Calculated properties

- Cd3Zn3S2Se4 in P3m1: HSE lowest zone-center optical phonon frequency (negative if imaginary) 26.03 1/cm
- IrNiSb in P4/nmm: r²SCAN crystallographic density D_x 13.35 g cm⁻³, avg. NN distance r_NN 2.530 angstrom, a-axis lattice constant 3.799 angstrom, c-axis lattice parameter 6.424 angstrom, mean distance between the iridium site and the 13 closest atoms 2.968 angstrom
- Sm₂SbO₂ in I4/mmm, No. 139: SevenNet-l3i5 (machine-learned potential) (remark: without LO-TO splitting) ω_max(Γ) 490 1/cm
- rutile NbO₂, at p = 2.5 GPa: r²SCAN lowest zone-center optical phonon frequency (negative if imaginary) 98.91 1/cm
- Y₂Pt₃CuAl₂ in P3m1, No. 156: TM (remark: doubtful: it includes the strain energy of another functional's geometry) formation energy per atom -0.91 eV/atom
- MgMo₂O₄ in Fd-3m, No. 227: PET-MAD-S 1.6 (machine-learned potential) (remark: without LO-TO splitting) ω_max(Γ) 700 1/cm
- Sc₂O₂S in P-3m1, No. 164: N12 Θ_D (elastic) 626.0 K
- TiSiS₄ in I4₁/amd, No. 141: PET-OMat-S (machine-learned potential) C44 47.80 GPa, highest Γ-point phonon frequency of the simulation cell 570.7 1/cm, Poisson's ratio (Hill) 0.283, polycrystalline longitudinal sound velocity 6.814 km/s, polycrystalline transverse sound velocity 3.751 km/s, Θ_D (elastic) 460.9 K
- TaAlCu₄ in F-43m, No. 216: SevenNet-l3i5 (machine-learned potential) lowest zone-center optical phonon frequency (negative if imaginary) 40.58 1/cm
- wurtzite ZnSe, biaxially strained by -1% in the (11-20) plane: r²SCAN mean atomic volume 22.5 Å³ per atom [measured: unstrained ZnSe (P63mc): volume 22.39 Å³/atom (diffraction)]
- PdNiSn₄ in P4/mmm, No. 123, at p = 6 GPa: GGA-PBEsol (remark: without LO-TO splitting) ω_max(Γ) 199 1/cm
- Al4S4TeSe in Cm, -4.5% biaxial strain in the (100) plane: HSE06+D3(BJ) (remark: without LO-TO splitting) ω_max(Γ) 557 1/cm
- SrAg₂GaSi in I4mm, No. 107: GGA-PBEsol in-plane ρ_0 × λ (⊥ c) 16.40 10⁻¹⁶ Ω m², product of resistivity and electron mean free path along the c direction 10.26 10⁻¹⁶ Ω m², Poisson's ratio (Hill) 0.302, polycrystalline longitudinal sound velocity 4.270 km/s, polycrystalline transverse sound velocity 2.276 km/s, Θ_D (elastic) 277.3 K
- LaZn₃ in Pmmn, No. 59, in the unit cell of LaAl₃: HSE theoretical band-gap energy 0.00 eV
- CaRuSn in P4/nmm, No. 129: GGA-PBEsol (remark: doubtful) phonon resistivity ρ_ph perpendicular to c at T = 300 K 40.77 uOhm cm, phonon contribution to the c-axis resistivity at 300 K 131.1 uOhm cm, λ_ep 0.219, conduction-electron mean free path at 300 K 8.857 nm
- ScZn3GaS6 in R3m: MACE-MPA-0 (machine-learned potential) C44 22.09 GPa, Poisson's ratio (Hill) 0.314, polycrystalline longitudinal sound velocity 5.152 km/s, polycrystalline transverse sound velocity 2.683 km/s, Θ_D (elastic) 324.6 K
- AgSb2 in P-3m1: GGA-PBEsol near-Fermi-level density of states (DOS, window half-width ≈ 0.2 eV) 0.471 states/eV per atom, ħω_p (directional average) 7.682 eV, basal-plane Drude plasma energy ħω_p 7.857 eV, c-axis Drude plasma frequency 7.319 eV, product of resistivity and electron mean free path, averaged over directions 10.08 10⁻¹⁶ Ω m², in-plane ρ_0 × λ (⊥ c) 9.544 10⁻¹⁶ Ω m²
- L12 Al₃Y: WC mean atomic volume 18.9 Å³ per atom
- Zr₃NiO in Cmcm, No. 63, biaxially strained by +2% in the (001) plane: vdW-DF2 mean atomic volume 17.6 Å³ per atom
- AlB2-type VB2 in P6/mmm: GGA-PBEsol mean atomic volume 7.7 Å³ per atom [measured: volume 7.93 Å³/atom (295 K, diffraction)]
- FePt4Ni4 in I4/mmm: PBEsol+DMFT largest persistent d-electron local moment in the paramagnet 2.743 μ_B, max. d-shell μ_inst 2.927 μ_B
- Sr₄Li₃AgAs₄ in Imm2, No. 44: GGA-PBEsol (remark: doubtful) CBM effective mass 0.36 m_e
- YLuInF₇ in Amm2, No. 38: HSE theoretical band-gap energy 5.18 eV
- La₄BiSbO₄ in Cmmm, No. 65: MS-PBEl formation energy per atom -2.73 eV/atom